TiFe<sub>2</sub>Pb (space group Fm-3m, No. 225) by r²SCAN (remark: doubtful: the gap is so narrow that the bands may be crossed or inverted) => calculated smallest direct gap 0.151 eV
LiBSe<sub>2</sub> (space group I-42d, No. 122) by HSE03 => calculated smallest direct gap 2.644 eV
BaCu<sub>2</sub>SiS<sub>4</sub> (space group I-42m, No. 121), on the lattice of SrCu2SiS4 by HSE => calculated smallest direct gap 2.325 eV
BaSr<sub>2</sub>Zn<sub>3</sub>O<sub>6</sub> (space group C2, No. 5), at 3 GPa by DD-r2SCANH => calculated smallest direct gap 5.167 eV
HfSi<sub>3</sub>C<sub>4</sub> (space group P-4m2, No. 115) by GW (G₀W₀@PBE) => calculated smallest direct gap 1.474 eV
tetragonal AgGaS<sub>2</sub> by LAK => calculated smallest direct gap 1.979 eV; vs lab value: band gap = 2.64 eV (300 K, direct, absorption)
ZnIn<sub>2</sub>GeN<sub>4</sub> (space group I-42m, No. 121) by HSE => calculated smallest direct gap 1.575 eV
ordered K<sub>2</sub>S<sub>0.5</sub>Se<sub>0.5</sub> (space group C2/m, No. 12), on the lattice of Tl4SSe by HSE => calculated smallest direct gap 1.908 eV
ordered Zn<sub>0.5</sub>Mg<sub>0.5</sub>Se<sub>0.25</sub>Te<sub>0.75</sub> (space group R3m, No. 160), +1% uniaxial strain along [11-20] by HSE => calculated smallest direct gap 2.364 eV, energy relative to the unstrained cell 0.490 meV/atom, uniaxial stress, positive in tension 0.529 GPa
ordered Cd<sub>0.8</sub>Zn<sub>0.2</sub>Te (space group Imm2, No. 44) by r²SCAN => calculated smallest direct gap 1.220 eV; vs lab value: Cd0.8Zn0.2Te (alloy, F-43m): band gap = 1.57 eV (300 K, optical transmission cut-on)
WMo<sub>2</sub>STe<sub>3</sub>Se<sub>2</sub> (space group Cm, No. 8) by LDA => calculated smallest direct gap 1.226 eV
CaMg2Ga2N4 (space group Cm), on the lattice of CaMg2Al2N4 by r²SCAN => calculated smallest direct gap 2.430 eV